Calculated properties

platinum palladium fluoride PtPdF<sub>8</sub> (C2, #5)
functional: GGA-PBE
remark: without LO-TO splitting
highest phonon wavenumber at q = 0 (without LO–TO splitting): 644 cm^-1

ZnZrF6 (Fm-3m)
functional: r2SCAN+rVV10
incompressibility: 93 GPa

scandium sesquioxide (R3m, #160)
functional: MACE-MPA-0 (machine-learned potential)
cell volume per atom: 13 Å^3/atom
measured: Sc2O3 (Ia-3): volume = 11.89 Å³/atom (296 K, diffraction)

GeSiCSn (Pmn2<sub>1</sub>, #31)
functional: r²SCAN
remark: doubtful: it includes the strain energy of another functional's geometry
enthalpy of formation: 0.2 eV per atom

NbWIr<sub>6</sub> intermetallic (P-6m2, #187), uniaxial [0001] strain of +2%, laterally clamped
functional: rSCAN
DOS near E<sub>F</sub> (about ±0.2 eV): 0.462 states/eV per atom

tantalum niobium nitride Ta<sub>2</sub>Nb<sub>3</sub>N<sub>5</sub> (P-6m2, #187), -0.75% equibiaxial strain in (0001)
functional: GGA-PBE
remark: doubtful
DOS near E<sub>F</sub> (about ±0.2 eV): 0.065 states/eV per atom

Sn<sub>2</sub>Si<sub>3</sub>CGe<sub>4</sub> (R3m, #160)
functional: PET-OMAD-S (machine-learned potential)
remark: without LO-TO splitting
highest phonon wavenumber at q = 0 (without LO–TO splitting): 540 cm^-1

lithium tantalum niobium oxide Li<sub>2</sub>TaNbO<sub>6</sub> (R3, #146), +2.4% equibiaxial strain in (0001)
functional: PW91
theoretical lowest direct band-gap energy E<sub>dir</sub>: 3.511 eV

MoW<sub>3</sub>S<sub>2</sub>Se<sub>6</sub> (Pm, #6), uniaxial [010] strain of +4.5%, laterally clamped
functional: HSE06@PBE
theoretical lowest direct band-gap energy E<sub>dir</sub>: 1.670 eV

GeSi<sub>2</sub>O<sub>6</sub> (C222, #21), under an applied pressure of 3 GPa
functional: GGA-PBEsol
theoretical energy gap: 4.7 eV

copper dichloride (P4/mmm, #123)
functional: LDA
Fermi-surface average of v<sub>F</sub>: 4.062 10⁵ m/s

PbSiC<sub>2</sub> (P3m1, #156)
functional: SevenNet-l3i5 (machine-learned potential)
enthalpy of formation: 0.8 eV per atom

Sr2MnVO6 (P4/mmm)
functional: PET-OMat-S (machine-learned potential)
elastic constant C<sub>44</sub>: 89.63 GPa
Poisson's ratio (Voigt–Reuss–Hill average): 0.239
polycrystalline longitudinal sound velocity: 6.687 km s⁻¹
polycrystalline transverse sound velocity: 3.917 km s⁻¹
Debye temperature from elastic constants: 564.3 K

Y2HfTiO7 (Cm), -2% biaxial strain in the (010) plane
functional: HSE03
theoretical lowest direct band-gap energy E<sub>dir</sub>: 5.705 eV

K2TaNbO6 (P4/mmm), +3.6% shear strain between [001] and [100]
functional: r2SCAN+D3(BJ)-ATM
remark: doubtful
electron effective mass: 0.43 m_0

elemental silicon clathrate VIII, under an applied pressure of 1 GPa
functional: PBE0@PBE
theoretical energy gap: 2.5 eV
measured: Si (phase not stated) at ambient pressure: band gap = 1.12 eV (indirect, intrinsic)